Calculated properties

The (11-20) surface of RbNbCl6 (R-3m) (4.8 Å film) was studied in HSE, where its calculated direct band gap equals 3.633 eV.
The (0001) facet of Ag2SrS2 (P-3m1, #164) (13.8 Å thick film) was studied in HSE, where its calculated direct band gap equals 1.846 eV.
HgCd4Te5 (I-4m2, #119) was studied in HSE, where its calculated direct band gap equals 1.125 eV. Measurements on HgCd4Te5 (alloy, F-43m) find a band gap of 1.05 eV (300 K, optical transmission).
Sr2SiO4 (Fddd, #70) was studied in r2SCAN+D3(BJ)-ATM, where its calculated direct band gap equals 4.937 eV.
Within DFT-LDA, the (11-20) facet of MgCN2 (R-3m, #166) (4.9 Å thick film) is found to have a calculated direct band gap of 3.221 eV.
Within HSE, GeSi5 (Pmn21, #31) is found to have a calculated direct band gap of 1.180 eV.
InNa5S4 (P21/m, #11) was studied in r2SCAN+D3(BJ), where its calculated direct band gap equals 2.613 eV.
The (110) surface of TaO2 (I41/a) (6.8 Å film) was studied in SG4, where its calculated direct band gap equals 0.534 eV. Measurements on TaO2 (P42/mnm) find a band gap of 0.3 eV (film, spectroscopic ellipsometry).
A sheet of Sn2Se3Te (Pmn21) (1 layer) was studied in HSE12s, where its calculated direct band gap equals 0.625 eV.
RbBS3 (P21/c) was studied in HSE, where its calculated direct band gap equals 3.575 eV.
A freestanding sheet of SnPdS4 (P2/m, #10) (2 monolayers) was studied in HSE06+D3, where its calculated direct band gap equals 1.780 eV.
The (100) facet of Zn2MgS2Te (Imm2, #44) (6.0 Å thick film) was studied in r2SCAN+D4, where its calculated direct band gap equals 2.082 eV.